First-principles data

hybrid DFT (HSE06) gives PbCd4Se5 [R3m] (lattice fixed to that of PbCd4S5) a calculated band gap of 1.80 eV.

LAK predicts that In3ScO6 [R-3] has a calculated band gap of 2.56 eV.

hybrid DFT (HSE06) predicts that TaMoSi2C4 [P3m1] has a calculated band gap of 0.00 eV.

DFT (r2SCAN) predicts that ErZr2Ga4 [I4/mmm] has a calculated band gap of 0.00 eV.

hybrid DFT (HSE06) predicts that Na4NiPtSe4 [Cm] has a calculated band gap of 1.68 eV.

hybrid DFT (HSE06) predicts that wurtzite-derived Mg2PN3 (-2.4% [010] uniaxial strain) has a calculated band gap of 5.26 eV. Experimentally, unstrained Mg2PN3 (Cmc21) has a band gap of 5.0 eV (powder, diffuse reflectance).

hybrid DFT (HSE06) gives stannite Cu2HgGeS4 ((100) biaxial strain, ε = -2%) a calculated band gap of 1.13 eV. In experiments on unstrained Cu2HgGeS4 (high-temperature orthorhombic, Pmn21), the band gap is 1.6 eV.

DD-RSH-CAM gives YTaN2O [Fmmm] a calculated band gap of 1.73 eV. In the lab, YTaN2O (alloy, Pnma) shows a band gap of 2.1 eV (diffuse reflectance).

SOGGA predicts that WMo2Se4Te2 [P3m1] (+1.2% [11-20] uniaxial strain) has a calculated band gap of 0.52 eV.

rVV10 predicts that C28Cl14O6 [P21/c] has a calculated band gap of 0.66 eV.

MS1 gives Rb2LiCrI6 [P-3m1] a calculated band gap of 1.70 eV.

HSE12s gives LiIn2Te3I [Cm] a calculated band gap of 1.98 eV.

DFT (PBEsol) predicts that ordered Cd0.5Zn0.5S0.25Te0.75 [R3m] (remark: doubtful: the gap is so narrow that the bands may be crossed or inverted) has a calculated band gap of 0.07 eV.

TASK gives C6H10Cl4N4Sn [P-1] a calculated band gap of 2.40 eV.

HSE06+D3 predicts that α-carbon tetrafluoride has a calculated band gap of 11.81 eV.

DFT (PBEsol) gives Ti3Mo3C4 [P3m1] a calculated band gap of 0.00 eV.